[r²SCAN] LuTaO4 [Cmmm]: V/N = 12.9 Å3/atom; vs measured: LuTaO4 (P2/c): volume 11.92 Å³/atom (diffraction)